{"compound": "RhCo", "space_group": "P4/mmm", "method": "PBEsol", "average DOS within approximately ±0.2 eV of the Fermi level [states/eV per atom]": 1.265, "spin polarization near E_F [%]": -28.39, "maximum atom-resolved spin moment [μB]": 1.788}
{"compound": "NiSi3P4", "space_group": "I-42m", "system": "under uniaxial strain of +3% in the [110] direction", "method": "LDA", "mean atomic volume [A^3/atom]": 17.3, "measured": "unstrained NiSi3P4 (I-42m): volume 17.22 Å³/atom (diffraction)"}
{"compound": "AlSc2N3", "space_group": "Immm", "method": "PBE0", "calculated energy gap [eV]": 2.24}
{"compound": "SbAlAs2", "space_group": "P3m1", "system": "lattice parameters set to GaAlAs2 values", "method": "HSE03", "calculated energy gap [eV]": 0.00}
{"compound": "Ni3Pd", "space_group": "Pmmm", "method": "SevenNet-0 (machine-learned potential)", "heat of formation [eV per atom]": 0.07}
{"compound": "cubic SnK2Cl6", "method": "r²SCAN", "remark": "doubtful", "direction-averaged hole mass m_h (harmonic mean) [m_0]": 1.452}
{"compound": "SnKPBr2", "space_group": "P-6m2", "method": "PBEsol", "C44 [GPa]": 10.08, "ν_VRH": 0.364, "polycrystalline longitudinal elastic wave velocity v_l [km/s]": 3.221, "polycrystalline transverse sound velocity [km/s]": 1.488, "θ_D from elastic constants [K]": 157.7}
{"compound": "TaTi3Se8", "space_group": "P-3m1", "method": "PBE", "average DOS within approximately ±0.4 eV of the Fermi level [states/eV per atom]": 0.375}
{"compound": "Cd8SSeTe6", "space_group": "Pmm2", "method": "Stillinger-Weber (force field)", "K_0 [GPa]": 46}
{"compound": "MoHfCN", "space_group": "R3m", "system": "on the lattice of TiHfCN", "method": "MS2", "average DOS within approximately ±0.2 eV of the Fermi level [states/eV per atom]": 0.356, "average band velocity magnitude at E_F [10⁵ m/s]": 5.494}
{"compound": "Ni3K2Rb2O6", "space_group": "C2/m", "method": "PBE+U", "mean atomic volume [A^3/atom]": 17.7}
{"compound": "B3AlN2As2", "space_group": "P3m1", "method": "r²SCAN", "average DOS within approximately ±0.2 eV of the Fermi level [states/eV per atom]": 0.023}